DFT results

- wurtzite ZnTe (P63mc): PW91 calculated band gap E$_{g}$ 1.12 eV [experimental value: ZnTe (P63mc): band gap = 2.3 eV (nanostructure, micro-photoluminescence of single nanowires at room temperature)]
- CuAsF4 (Cmmm), at 12 GPa: PBEsol magnetic moment per atom 0.04 Bohr magnetons per atom
- MoS$_{2}$, 2D sheet, strained +1.5% along both in-plane axes: LDA directional harmonic mean hole mass ⟨1/m$_{h}$*⟩⁻¹ 3.119 m_e, E$_{strain}$ 6.306 meV/atom, mean in-plane stress (σ$_{xx}$ + σ$_{yy}$)/2 (negative in compression) 2.557 N/m
- Ga$_{2}$In$_{2}$S$_{2}$SeTe (P3): PBE+D3(BJ) atomic volume 26.7 Å3/atom
- Bi-IV, (001) biaxial strain, ε = -0.5%: PBE unit-cell edge length a 11.51 Å, lattice parameter b 6.768 Å, unit-cell edge length c 6.660 Å, ρ 10.70 g/cc, average nearest-neighbor distance 3.322 Å, smallest first-neighbour distance of bismuth 3.290 Å [experimental value: Bi (Cmce): a = 4.53, c = 4.87 Å (film, 1 layer, 295 K, STM, on the paper's own axes); unstrained Bi (phase not stated): density = 9.8 g/cm³ (solid phase)]
- IrO$_{4}$Ti (Cmmm), +1% strain applied along the [001] axis: LDA (VWN) near-Fermi-level density of states (DOS, window half-width ≈ 0.2 eV) 0.369 states/eV per atom
- AlNbO$_{6}$Sr$_{2}$ (P4/mmm), (100) biaxial strain, ε = -3%: PW91 calculated band gap E$_{g}$ 0.48 eV
- N$_{2}$NbTi (P$\bar{6}$m2), +2% strain applied along the [0001] axis: PBEsol strain averaged over the two transverse directions -0.376 %
- CsCl-type MoTa: PBEsol unit-cell edge length a 3.197 Å, ρ 14.07 g/cc, average nearest-neighbor distance 2.769 Å
- In4Ga2N3As3 (Cm): PBE+SOC (remark: doubtful: it includes the strain energy of another functional's geometry) formation enthalpy 0.00 eV per atom
- K$_{2}$NbO$_{6}$Ta (P4mm): PBE unit-cell edge length a 4.011 Å, unit-cell edge length c 8.220 Å, ρ 5.625 g/cc, average nearest-neighbor distance 2.119 Å
- 1T-PdSe$_{2}$: TPSS near-Fermi-level density of states (DOS, window half-width ≈ 0.2 eV) 0.414 states/eV per atom, average band velocity magnitude at E$_{F}$ 5.203 10⁵ m/s
- Ti3MoCN3 (Amm2): GFN1-xTB (tight binding) (remark: without LO-TO splitting) highest optical phonon frequency at Γ 552 cm⁻¹
- Cl$_{2}$CsI (R$\bar{3}$m), +1.5% shear, axes [0001] and [1$\bar{1}$00]: PBEsol average nearest-neighbor distance 2.808 Å, smallest first-neighbour distance of chlorine 2.540 Å, longest Cl–X distance (X = first-shell neighbor) 2.540 Å
- S$_{2}$W, 2D sheet: r²SCAN vacuum work function 5.87 eV
- Co$_{3}$IrSi$_{4}$ (Pm), same cell size and shape as IrPd$_{3}$Si$_{4}$: LDA magnetic moment per atom 0.00 Bohr magnetons per atom
- Sb4S3Se3, sheet, +1% biaxial strain in its plane: PBE average nearest-neighbor distance 2.591 Å, out-of-plane distance between the outermost atoms 6.579 Å, smallest first-neighbour distance of antimony 2.501 Å
- AgLiO$_{6}$Ta$_{2}$ (R32): PBE atomic volume 11.8 Å3/atom
- MnOTeZn (P3m1), (0001) biaxial strain, ε = +1%: PBE near-Fermi-level density of states (DOS, window half-width ≈ 0.2 eV) 0.058 states/eV per atom, electron spin polarization in an energy window around E$_{F}$ 65.45 %, largest atomic spin magnetic moment 4.438 μB, E$_{strain}$ 1.005 meV/atom, average in-plane stress (tensile positive) 0.932 GPa
- CoLuRh (Imma), (001) biaxial strain, ε = +3%: PBEsol near-Fermi-level density of states (DOS, window half-width ≈ 0.2 eV) 1.193 states/eV per atom, electron spin polarization in an energy window around E$_{F}$ -30.49 %, largest atomic spin magnetic moment 1.206 μB, E$_{strain}$ 16.21 meV/atom, average in-plane stress (tensile positive) 4.790 GPa
- AlN$_{3}$ScY (Imm2), at 4 GPa: PBEsol directional harmonic mean hole mass ⟨1/m$_{h}$*⟩⁻¹ 0.415 m_e
- cuprite Cu$_{2}$O, (001) biaxial strain, ε = -1.5%: PBEsol (remark: without LO-TO splitting) highest optical phonon frequency at Γ 669 cm⁻¹ [experimental value: unstrained Cu2O (cuprite, Pn-3m): highest zone-centre phonon = 605 cm⁻¹ (single crystal, infrared reflectance with Kramers-Kronig transformation)]
- Ga$_{2}$Ge$_{2}$Te$_{5}$ (R3m): rev-vdW-DF2 ρ 6.231 g/cc, average nearest-neighbor distance 2.811 Å, unit-cell edge length a 4.096 Å, unit-cell edge length c 50.78 Å, avg. NN distance at the Ga site (6 neighbors) 2.887 Å
- BaCl$_{2}$F$_{2}$Sr (Imma): PBE+D3(BJ) atomic volume 21.8 Å3/atom
- Ag2S (Fm-3m): B3LYP (remark: doubtful: the k-mesh, or the interpolation on it, may be too coarse) calculated band gap E$_{g}$ 0.42 eV [experimental value: Ag2S (α, monoclinic): band gap = 1.0 eV (298 K, approximate value)]
- Ga$_{3}$O$_{6}$Y (R3), (0001) biaxial strain, ε = -3%: PBE average electron effective mass 0.30 m_e
- GaMgO$_{4}$Sc (R3m): MACE-MPA-0+D3(BJ) (machine-learned potential) K$_{0}$ 161 GPa
- GeO$_{8}$SiSn$_{2}$ (Cmmm): PBEsol atomic volume 10.3 Å3/atom
- Ag$_{9}$Bi$_{2}$In (P$\bar{6}$m2): PET-OMAD-S (machine-learned potential) K$_{0}$ 84 GPa
- LuGaPAs (Pmm2), +0.8% biaxial strain in the (010) plane: PET-OMat-S (machine-learned potential) lowest optical phonon frequency at Γ (imaginary shown as negative) 57.99 cm⁻¹
- orthorhombic PdSn, (100) biaxial strain, ε = +1%: PBEsol atomic volume 19.1 Å3/atom [experimental value: unstrained PdSn (Pnma): volume = 18.74 Å³/atom (diffraction)]
- CaO$_{6}$PbTi$_{2}$ (Pmm2): PBEsol ρ 5.804 g/cc, average nearest-neighbor distance 1.965 Å, unit-cell edge length a 3.763 Å, lattice parameter b 7.597 Å, unit-cell edge length c 4.393 Å, avg. NN distance at the Ti site (6 neighbors) 2.031 Å